Simulation summary

When TiW (#227) is calculated with r2SCAN, the ΔE_f is 0.0 eV/atom.
When MgRhB (#70) is calculated with r2SCAN, the ΔE_f is -0.4 eV/atom.
We ran r2SCAN+rVV10 on MoO3 (P31m) and found that its ΔE_f is -2.1 eV/atom. When MoO3 (Pnma) is measured, the formation enthalpy is -745.3 kJ/mol (298 K, Kubaschewski thermochemical tables).
We ran PBEsol on TiVC2 (R-3m) and found that its ΔE_f is -0.7 eV/atom.
When Sr4Al2Ir2SbAsO6 (Pc) is calculated with r2SCAN, the ΔE_f is -2.4 eV/atom.
We ran r2SCAN on Li5Ni4GaTi2O12 (#5) and found that its ΔE_f is -2.2 eV/atom.
When Zr2Nb2MoN6 (#38) (non-spin-polarized) is calculated with r2SCAN, the ΔE_f is -1.4 eV/atom.
We ran r2SCAN+rVV10 on MgBeSe2 (#160) and found that its ΔE_f is -1.1 eV/atom.
We ran r2SCAN+rVV10 on LuAgMg2S4 (Cmmm) and found that its ΔE_f is -1.6 eV/atom.
We ran r2SCAN+rVV10 on Ag2WSe4 (I-42m) and found that its ΔE_f is -0.2 eV/atom.
When Hf3Ti7O20 (#13) is calculated with HSE06, the ΔE_f is -3.3 eV/atom.
When In3TeS2Cl3 (#36) is calculated with r2SCAN+rVV10, the ΔE_f is -1.0 eV/atom.
When SrNb2Si4O14 (#7) is calculated with r2SCAN, the ΔE_f is -3.0 eV/atom.
We ran vdW-DF-cx on NbTc2N2 (#166) and found that its ΔE_f is -0.6 eV/atom.
When LiGa2AsTe2 (#36) is calculated with r2SCAN+rVV10, the ΔE_f is -0.6 eV/atom.
We ran HSE06 on Pb4Zr3GeO12 (#160) and found that its ΔE_f is -2.2 eV/atom.
When FeNi (#141) is calculated with r2SCAN, the ΔE_f is -0.1 eV/atom.
When CuAu3Ga2Al2Te8 (#3) is calculated with r2SCAN, the ΔE_f is -0.3 eV/atom.
We ran PBEsol on Ti3Zn4Al5 (#47) and found that its ΔE_f is -0.4 eV/atom.
We ran r2SCAN+rVV10 on Bi4MgS7 (#164) and found that its ΔE_f is -0.6 eV/atom.
We ran r2SCAN on LiBeSb (#216) and found that its ΔE_f is -0.3 eV/atom.
When ScGaN2 (#156) is calculated with r2SCAN+rVV10, the ΔE_f is -1.3 eV/atom.
We ran r2SCAN on Mo5Si2As (Fmmm) and found that its ΔE_f is -0.3 eV/atom.
When Ge5As4P25 (#5) is calculated with r2SCAN+rVV10, the ΔE_f is 0.0 eV/atom.